First-principles data

We ran CHGNet 0.3.0 (machine-learned potential) on GeTa2Te [Imm2, no. 44] (+3% biaxial strain in the (010) plane, other dimensions held) (remark: doubtful: it relaxed to a cell whose proportions differ from the given one's by over 8%) and found that its energy relative to the unstrained cell is 26.61 meV/atom and its mean in-plane stress, positive in tension is 6.683 GPa.

We ran HSE06 on InN6Y5 [P2/m, no. 10] and found that its theoretical band gap is 1.64 eV.

We ran MACE-MPA-0 (machine-learned potential) on As3K5Sr2 [I4/mmm, no. 139] (remark: without LO-TO splitting) and found that its highest zone-center phonon is 143 cm⁻¹.

Experiment gives unstrained AgCl (cerargyrite, Fm-3m) a static permittivity of 12.3. We ran PBE on rock-salt AgCl [Fm-3m, no. 225] (-1.6% uniaxial strain along [001]) and found that its static dielectric constant is 15.6.

Experiment gives GaS (beta polytype, hexagonal, P63/mmc) a band gap of 2.53 eV (300 K, photomodulated reflectance). We ran PBE0 on GaS [P-6m2, no. 187] and found that its theoretical band gap is 3.02 eV.

When MgOs2ScY4 [R-3m, no. 166] (at 1.5 GPa) is calculated with PET-OMat-S (machine-learned potential), the volume is 22.1 Å³ per atom.

We ran revTPSS on Al2LaO6Sc [I-42m, no. 121] and found that its electron effective mass is 1.18 electron masses.

When Nb3AsP2 [Fdd2] is calculated with r2SCAN, the theoretical band gap is 0.00 eV.

When La3N3O4Si2 [Immm, no. 71] (+2.25% biaxial strain in the (001) plane, other dimensions held) is calculated with PBE, the mean distance to the nearest neighbour is 2.125 Å, the shortest distance from Si to its first shell of neighbours is 1.773 Å and the longest distance from Si to its first shell of neighbours is 1.920 Å.

When SiSn [C2/c] is calculated with PBE0@PBE, the theoretical band gap is 1.28 eV.

When defect chalcopyrite In2Te4Zn (-1% biaxial strain in the (001) plane) is calculated with LDA, the volume is 31.4 Å³ per atom.

We ran MACE-MPA-0 (machine-learned potential) on AuGa4InSe8 [F-43m, no. 216] and found that its lowest optical phonon at the zone centre (negative if imaginary) is 29.95 cm⁻¹.

When AlGaNSb [P3m1, no. 156] is calculated with PBE, the formation energy is -0.06 eV per atom.

When HfSi2O6 [C222] is calculated with PBEsol, the density is 3.598 g/cm³, the mean distance to the nearest neighbour is 1.657 Å, the lattice constant a is 5.189 Å, the lattice constant b is 9.831 Å, the lattice constant c is 5.983 Å and the mean distance from the Hf site to its 4 nearest neighbours is 1.928 Å.

When Al3As2Sb [I-4m2, no. 119] (+2% biaxial strain in the (001) plane) is calculated with PBE (remark: doubtful), the mean electronic relative permittivity is 10.86 and the long-wavelength refractive index (mean over directions) is 3.295.

When O6Sc2SnSr [R32, no. 155] is calculated with r2SCAN, the hole mass (harmonic mean over directions) is 1.632 m_e.